| Compound | Symmetry | System | Functional | Remark | Result | measured |
|---|---|---|---|---|---|---|
| La6IrO12 | R-3, #148 | +2.4% uniaxial strain along [0001] | MGGAC | - | maximum local spin moment 0.570 μB | - |
| Al3As2Sb | Imm2, #44 | +4.5% biaxial strain in the (010) plane | SCAN+rVV10 | - | strain energy per atom 42.96 meV atom⁻¹; average of the two in-plane principal stresses (tension taken as positive) 5.883 GPa | - |
| CuGaAl | F-43m | - | MACE-MPA-0 (machine-learned potential) | - | volume 16 Å3/atom | - |
| Zr4PdZn | P4/mmm | - | PET-OMat-S (machine-learned potential) | - | shear modulus (VRH average) 35.92 GPa; E_Hill 96.45 GPa; C11 148.9 GPa; C12 67.67 GPa; C13 92.70 GPa; C33 115.5 GPa | - |
| KCuC2 | C2/m | - | OFR2 | - | volume 22 Å3/atom | KCuC2 (P42/mmc): volume = 22.92 Å³/atom (diffraction) |
| Be2SnSiP4 | I-4 | +3% biaxial strain in the (001) plane, other dimensions held | DFT (PBEsol) | without LO-TO splitting | highest phonon wavenumber at q = 0 (without LO–TO splitting) 560 cm⁻¹ | - |
| NaSnH | P21/m, #11 | - | HSE06 hybrid DFT | - | mass per unit volume 3.626 g cm⁻³; mean distance to the closest neighbouring atom 2.044 Å; cell length a 5.038 Å; b 4.508 Å; unit cell dimension c 6.191 Å; conventional unit-cell parameter β 111.6 degrees | - |
| SrMg4S2O3 | Cm, #8 | - | r2SCAN meta-GGA | - | formation energy per atom -2.3 eV per atom | - |